formula & symmetry & case & method & remark & bulk modulus K [GPa] & measured \\
\hline
NbAs & I41md & - & DFT-PBEsol & - & 178 & bulk modulus = 179.6 GPa (tetragonal, powder, 300 K, high-pressure XRD) \\
Co$_{6}$HfSiGe$_{5}$ & P6mm & - & PET-OMat-S (machine-learned potential) & - & 177 & - \\
TaNbRu$_{5}$Co & Pmm2 & - & PET-OMat-S (machine-learned potential) & - & 254 & - \\
MgZnSe$_{2}$ & P4/mmm & - & DFT-PBE & - & 65 & - \\
LaNaOS & P4/nmm & - & DFT-PBE & - & 57 & - \\
MgTe & Fm$\bar{3}$m & P3121 starting geometry & PBE+D3 & - & 50 & - \\
In$_{2}$Te$_{5}$ & I4/m & - & DFT (LDA) & - & 23 & - \\
TaTi$_{2}$C$_{2}$N & P$\bar{3}$m1 & - & PET-OMAD-S (machine-learned potential) & - & 267 & - \\
B2 IrAl & - & - & r2SCAN+rVV10 & - & 258 & - \\
Li$_{2}$Pt & P6/mmm & with the lattice vectors of Li$_{2}$Zn & DFT-PBEsol & - & 52 & - \\
La$_{3}$Mg & Pm$\bar{3}$m & - & DFT (LDA) & - & 35 & - \\
CuO & P63mc & - & DFT-PBEsol & - & 151 & - \\
Ho$_{3}$ScN$_{4}$ & Pm$\bar{3}$m & - & SevenNet-l3i5 (machine-learned potential) & not the ground state & 170 & - \\
BaZrSe$_{3}$ & Pnma & - & DFT-PBEsol & - & 49 & - \\
Mg$_{3}$ZnO$_{4}$ & R$\bar{3}$m & - & MACE-MPA-0 (machine-learned potential) & - & 154 & - \\
L10 FePd & - & - & DFT-PBE & - & 168 & - \\
Ga$_{2}$O$_{3}$ & R$\bar{3}$ & with the lattice vectors of Al$_{2}$O$_{3}$ & DFT-PBE & - & 288 & unstrained Ga2O3 (β, C2/m): bulk modulus = 202 GPa \\
SnGeSi4N8 & R3m & - & PET-MAD-S 1.6 (machine-learned potential) & - & 260 & - \\
MoFeP2 & P-3m1 & - & MACE-MPA-0 (machine-learned potential) & - & 219 & - \\
In2ScAlN4 & I-4 & - & MACE-MPA-0 (machine-learned potential) & - & 126 & - \\
LiMgPdSn-type MnFeCoSi & - & - & MACE-MPA-0 (machine-learned potential) & - & 159 & - \\
ZrTaNbVC$_{4}$ & R3m & - & DFT-PBEsol & - & 300 & - \\
Al & - & - & DFT-PBEsol & - & 83 & bulk modulus = 72.2 GPa (isothermal) \\
InGaAlN$_{3}$ & Cc & - & MACE-MPA-0 (machine-learned potential) & - & 162 & - \\
ScInAlN$_{3}$ & P3m1 & P3m1 ordering, 25% unlike pairs & PET-OMAD-S (machine-learned potential) & - & 201 & - \\
In$_{2}$AlP$_{3}$ & I$\bar{4}$m2 & - & GFN1-xTB (tight binding) & - & 70 & - \\
GeSiAs$_{2}$O & Cc & - & SevenNet-l3i5 (machine-learned potential) & - & 13 & - \\
Be$_{3}$CdS$_{2}$Te$_{2}$ & R3m & with the lattice vectors of Be$_{3}$ZnS$_{2}$Te$_{2}$ & MACE-MPA-0 (machine-learned potential) & - & 74 & - \\
perovskite BaSnO$_{3}$ & - & - & CHGNet 0.3.0 (machine-learned potential) & - & 119 & bulk modulus = 176 GPa (cubic perovskite, powder, 300 K, high-pressure synchrotron x-ray diffraction) \\
Ga2TeSe & P-6m2 & P-6m2 order with 35% unlike pairs & PET-OMAD-S+D3(BJ) (machine-learned potential) & - & 37 & - \\
CdIn$_{2}$SnSb$_{4}$ & Cm & - & PET-OMAD-S (machine-learned potential) & - & 43 & - \\
rock-salt TaC & Fm$\bar{3}$m & - & MS2 & - & 349 & bulk modulus = 330 GPa \\